Simulation summary

Compound, Space group, experiment, Functional, Remark, Result
ScPd5In2, I4/mmm, -, DFT-r2SCAN, -, DOS within ~0.2 eV of E_F 0.309 states/eV per atom
WPt2Se4STe, Cm, -, DFT-r2SCAN, -, DOS within ~0.2 eV of E_F 0.359 states/eV per atom
La2PdHgSb2O2, P-4m2, -, MS-PBEl, -, DOS within ~0.2 eV of E_F 0.293 states/eV per atom
Nb2V3N5, P-6m2, -, mTASK, -, DOS within ~0.2 eV of E_F 0.103 states/eV per atom
AgHgF5, Immm, -, DFT-r2SCAN, -, DOS within ~0.2 eV of E_F 0.383 states/eV per atom
WCo5, Cmmm, -, HISS, doubtful: the cell isn't fully relaxed, DOS within ~0.2 eV of E_F 0.336 states/eV per atom; electron spin polarization in an energy window around E_F 7.63 %; maximum local spin moment 2.336 Bohr magnetons
VPd3, P63/mmc, "VPd3 (I4/mmm): shear modulus 75.5 GPa (ultrasonic sound velocities at 10 MHz), longitudinal speed of sound 5.137 km/s (polycrystal, ultrasonic)", DFT (LDA), -, DOS within ~0.2 eV of E_F 0.934 states/eV per atom; arithmetic mean of the Voigt and Reuss shear moduli 76.80 GPa; Hill Young's modulus E_H 207.7 GPa; maximum local spin moment 0.811 Bohr magnetons; Poisson's ratio ν_H in the Hill approximation 0.352; polycrystalline longitudinal elastic wave velocity v_l 5.476 km s⁻¹
Zr2Co3NiSi4, P-4m2, -, vdW-DF-cx, -, DOS within ~0.2 eV of E_F 0.716 states/eV per atom; electron spin polarization in an energy window around E_F 2.86 %; maximum local spin moment 0.109 Bohr magnetons